According to GGA-PBE, Ge3HfSn2O9 [P4mm] has a calculated band gap of 1.47 eV.
According to rev-vdW-DF2, ordered W0.5Mo0.5Se2 [P-6m2] has a lattice constant a of 3.303 Å, a lattice constant c of 13.06 Å, a density of 8.014 g/cm³ and a mean distance to the nearest neighbour of 2.543 Å.
According to GGA-PBE, Rh2CuAl2 [P3m1] has a volume of 15.3 Å³ per atom.
Experiment gives Ba3Zr2S7 (I4/mmm) a volume of 26.55 Å³/atom (295 K, diffraction). According to GGA-PBE, Ba3Zr2S7 [I4/mmm] has a volume of 27.1 Å³ per atom.
At the PET-OMat-S (machine-learned potential) level, Sn3Ge9Si4 [P3m1] shows a formation energy of 0.08 eV per atom.
According to GGA-PBE, ordered CdS0.5Se0.5 [P3m1] has a formation energy of -0.64 eV per atom.
At the r²SCAN level, CaZnBiF [P-6m2] (at 6 GPa) shows a volume of 27.2 Å³ per atom.
According to SCAN, ordered Ba0.5Sr0.5ZrS3 [P-6m2] (remark: doubtful: it includes the strain energy of another functional's geometry) has a formation energy of -1.99 eV per atom.
At the GGA-PBE level, Sc2AlAs3 [Immm] shows a formation energy of -0.90 eV per atom.
According to MACE-MPA-0 (machine-learned potential), Ca2TiTaO6 [P4/mmm] has a lowest optical phonon at the zone centre (negative if imaginary) of -84.28 cm⁻¹.
At the GGA-PBEsol level, Sc2InBN4 [P2/m] shows a volume of 12.6 Å³ per atom.
At the GGA-PBE level, Mo2Ru3Co [Cm] (uniaxially strained by +2.4% along [010], zero transverse strain) shows a mean distance to the nearest neighbour of 2.641 Å, a shortest distance from Co to its first shell of neighbours of 2.627 Å and a longest distance from Co to its first shell of neighbours of 2.810 Å.
At the GGA-PBE level, a sheet of PbI2 shows a lowest optical phonon at the zone centre (negative if imaginary) of 53.66 cm⁻¹.
According to LDA, GeSiC2 [P-6m2] has a volume of 14.3 Å³ per atom.
Measurements on RhMg (Pm-3m) find a volume of 14.88 Å³/atom (diffraction). At the GGA-PBE level, B2 RhMg shows a volume of 15.8 Å³ per atom.
At the r²SCAN level, ordered Sn1.5Ge1.5N4 [R-3m] shows a density of 7.063 g/cm³, a mean distance to the nearest neighbour of 1.974 Å, a lattice constant a of 6.115 Å and a mean distance from the Sn site to its 6 nearest neighbours of 2.150 Å.
At the LDA level, ordered Hf0.25Zr0.5Ti0.25Si [Pmm2] shows a density of states within about 0.2 eV of the Fermi level of 0.407 states/eV per atom.
According to PBEsol+U, La2ScFeO6 [R-3] (at 10 GPa) has a largest spin moment on one atom of 4.059 μB.
According to GGA-PBE, ordered Cd0.5Mg0.5 [Pm-3m] has a density of 5.248 g/cm³, a mean distance to the nearest neighbour of 3.040 Å, a lattice constant a of 3.510 Å and a mean distance from the Cd site to its 8 nearest neighbours of 3.040 Å.
At the GGA-PBE level, HfGe2NbO8 [C222] (+1.2% uniaxial strain along [010]) shows a density of states within about 0.4 eV of the Fermi level of 0.235 states/eV per atom, an energy relative to the unstrained cell of 0.457 meV/atom and a uniaxial stress, positive in tension of 1.196 GPa.
At the GLLB-SC level, TaNbO5 [Cm] ((001) biaxial strain, ε = -1.5%) shows a hole mass (harmonic mean over directions) of 1.573 m_e.
Experiment gives AgZn (Pm-3m) a volume of 15.72 Å³/atom (diffraction). According to GGA-PBEsol, β′-AgZn [Pm-3m] has a volume of 15.2 Å³ per atom.
In experiments on Mg0.5Zn0.5O (alloy), the band gap is 4.5 eV (film, metastable solid solution). At the HSE06@PBE level, ordered Mg0.5Zn0.5O [P3m1] ((0001) biaxial strain, ε = -0.75%) shows a calculated band gap of 3.59 eV.
At the MACE-MPA-0 (machine-learned potential) level, GeSi2 [I-4m2] shows a shear modulus (Hill average) of 44.72 GPa, a Young's modulus (Hill average) of 112.7 GPa, an elastic constant C11 of 147.5 GPa, an elastic constant C12 of 29.35 GPa, an elastic constant C13 of 58.03 GPa and an elastic constant C33 of 118.7 GPa.